{"compound": "BaSrSeTe", "space_group": "R3m", "method": "vdW-DF-cx", "theoretical band gap [eV]": 1.68}
{"compound": "gallium sulfide GaS", "space_group": "No. 166", "system": "uniaxially strained by -1.2% along [11-20]", "method": "HSE06+D3", "lattice constant c [Å]": 23.62, "calculated density [g/cm3]": 3.885, "mean nearest-neighbour (NN) spacing [Å]": 2.321, "shortest S–neighbor distance in the first coordination shell [Å]": 2.321, "distance from S to its farthest first-shell neighbor [Å]": 2.329, "mean transverse normal strain [%]": -0.173, "expt.": "unstrained GaS (3-layer polytype, R-3m): a = 3.605, c = 23.45 Å (powder X-ray diffraction); unstrained GaS (P63/mmc): density 3.864 g/cm³"}
{"compound": "Yb4As2O", "space_group": "No. 139", "method": "DFT (r2SCAN)", "strong-absorption onset (α = 10 μm⁻¹) [eV]": 2.378, "R(589 nm) [%]": 27.25, "refractive index at a wavelength of 589 nm": 3.155, "k (589 nm)": 0.289, "refractive index at a wavelength of 193 nm": 1.695, "k (193 nm)": 1.615}
{"compound": "Cu2CdGeTe4", "space_group": "No. 40", "method": "DFT (PBEsol)", "density of states within about 0.4 eV of the Fermi energy [states/eV per atom]": 0.397, "relative energy vs. I-42m ordering [meV atom⁻¹]": 51.80}
{"compound": "Cd-Pt-Sn compound CdPtSn", "space_group": "No. 216", "method": "MACE-MPA-0 (machine-learned potential)", "polycrystalline longitudinal sound velocity [km s⁻¹]": 3.124, "vt (polycrystal) [km s⁻¹]": 1.356, "Debye characteristic temperature from elastic data [K]": 161.7}
{"compound": "FePd2Ni", "space_group": "P2/m", "method": "vdW-DF-C09", "B0 [GPa]": 211}
{"compound": "Au-Sn-Pb compound Au2Sn3Pb", "space_group": "No. 224", "method": "DFT (PBEsol)", "volume [Å³/atom]": 25.5}
{"compound": "C4H5BrClN3", "space_group": "P-1", "system": "+4.5% biaxial strain in the (001) plane, other dimensions held", "method": "HISS", "theoretical minimum direct energy gap [eV]": 4.161, "harmonic average of the effective mass of holes over crystal directions [m₀]": 2.877}
{"compound": "rubidium lanthanum sulfide RbLaS2", "space_group": "No. 166", "method": "DFT (PBEsol)", "volume [Å³/atom]": 29.7, "expt.": "volume 30.54 Å³/atom (293 K, diffraction)"}
{"compound": "Nb2Co2SiGe", "space_group": "P-4m2", "system": "-2.4% uniaxial strain along [001]", "method": "MS-PBEl", "harmonic average of the effective mass of holes over crystal directions [m₀]": 0.597, "strain energy [meV atom⁻¹]": 8.633, "σ (uniaxial, tension positive) [GPa]": -7.341}
{"compound": "Ca-Sc-Al compound CaScAl6", "space_group": "No. 123", "method": "DFT (r2SCAN)", "volume [Å³/atom]": 18.2}
{"compound": "Y-Ga compound YGa", "space_group": "No. 63", "method": "MACE-MPA-0 (machine-learned potential)", "B0 [GPa]": 56}